DFT results

According to MS-PBEl, monoclinic Cu2CdSiSe2Te2 (C2, #5) has an atomic volume of 25.2 A^3/atom.
According to PET-OMat-S (machine-learned potential), tetragonal HfFe2Al (P4/mmm, #123) (67% unlike-species pairs, P4/mmm ordering) has an atomic volume of 13.7 A^3/atom.
According to MS0, NaAlS2 (I-42d) has an atomic volume of 22.5 A^3/atom.
According to HSE, scheelite lutetium orthoniobate (I41/a, #88) has an atomic volume of 12.0 A^3/atom.
At the GGA-PBEsol level, rhombohedral ScTlSe2 (R-3m, #166) shows an atomic volume of 25.0 A^3/atom.
According to r²SCAN, post-perovskite CaPtO3 has an atomic volume of 11.5 A^3/atom. Experiment gives it a volume of 11.40 Å³/atom (diffraction).
At the GGA-PBEsol level, tetragonal Ce3ZnN (P4/mmm, #123) shows an atomic volume of 20.3 A^3/atom.
At the r2SCAN+D3(BJ) level, monoclinic SrBi2O4 (C2/m, #12) shows an atomic volume of 17.9 A^3/atom.
According to r²SCAN, monoclinic Zr4Fe2Pt2SbAs3 (C2, #5) (-3% isotropic strain within the (100) plane) has an atomic volume of 18.0 A^3/atom.
At the DFT-LDA level, ZrTiVN3 (P3m1) (-4.5% biaxial strain in the (11-20) plane) shows an atomic volume of 9.2 A^3/atom.
At the MACE-MPA-0 (machine-learned potential) level, trigonal Ti3TaTl2C2 (P3m1, #156) shows an atomic volume of 15.8 A^3/atom.
At the PET-MAD-S 1.6 (machine-learned potential) level, Sr3Zn4Si2 (C2/m) shows an atomic volume of 24.1 A^3/atom.
According to SOGGA, hexagonal PtAg3 (P63/mmc, #194) (initial space group Cmcm) has an atomic volume of 17.5 A^3/atom.
At the EAM (force field) level, orthorhombic Fe2CoPt2Ni3 (Pmmm, #47) (at 8 GPa) shows an atomic volume of 11.2 A^3/atom.
At the r²SCAN level, In3Se (Imm2) shows an atomic volume of 27.4 A^3/atom.
According to r²SCAN, trigonal Ta2Mo2CN3 (P3m1, #156) (-0.5% uniaxial deformation along [0001]) has an atomic volume of 10.5 A^3/atom.
According to PET-MAD-S 1.6 (machine-learned potential), MoW6 (C2/m) (at 12 GPa) has an atomic volume of 15.2 A^3/atom.
According to MACE-MPA-0 (machine-learned potential), tetragonal K5PtCuO2 (P4/mmm, #123) has an atomic volume of 30.3 A^3/atom.
At the SevenNet-0 (machine-learned potential) level, tetragonal Co2Pb3 (P-4c2, #116) shows an atomic volume of 20.5 A^3/atom.
According to GGA-PBEsol, FeCo5Al4 (P4/mmm) (at 5 GPa) has an atomic volume of 11.0 A^3/atom.
According to r²SCAN, rhombohedral Sr2AsF (R-3m, #166) has an atomic volume of 25.8 A^3/atom.
At the PBEsol+D3 level, rhombohedral MgSnF6 (magnesium hexafluorostannate) (R-3, #148) (remark: doubtful: it relaxed to a cell whose proportions differ from the given one's by over 8%) shows an atomic volume of 12.7 A^3/atom.
According to MACE-MPA-0 (machine-learned potential), cubic TiFe4Ir (F-43m, #216) (-1.2% uniaxial deformation along [001]) has an atomic volume of 12.7 A^3/atom.
At the r²SCAN level, Rh2Pt3Cu2 (R3m) (at 8 GPa) shows an atomic volume of 13.5 A^3/atom.
At the HSE level, tetragonal Ca4ZnO5 (I4, #79) shows an atomic volume of 13.1 A^3/atom.
According to GGA-PBEsol, trigonal BaBe2ZnB2O6F2 (P-3, #147) (at 4 GPa) has an atomic volume of 9.6 A^3/atom.
According to r²SCAN, Ge5STe4 (R-3m) has an atomic volume of 25.1 A^3/atom.
At the r2SCAN+D3(BJ) level, demicheleite-(Cl) (bismuth sulfide chloride) shows an atomic volume of 25.7 A^3/atom. In experiments on BiSCl (Pnma), the volume is 25.79 Å³/atom (diffraction).
At the DFT-LDA level, NaMgSb (P4/nmm) shows an atomic volume of 25.7 A^3/atom. When it is measured, the volume is 27.57 Å³/atom (diffraction).
According to GGA-PBEsol, tetragonal TiAl2 (I41/amd, #141) has an atomic volume of 15.5 A^3/atom. Experimentally, TiAl2 (Cmmm) has a volume of 16.09 Å³/atom (diffraction).
According to PET-OMat-S (machine-learned potential), orthorhombic CoCuAl2 (Cmme, #67) has an atomic volume of 12.5 A^3/atom.
At the r²SCAN level, rhombohedral MgLa2CrO6 (R-3, #148) (-1.6% isotropic strain within the (0001) plane) shows an atomic volume of 11.5 A^3/atom.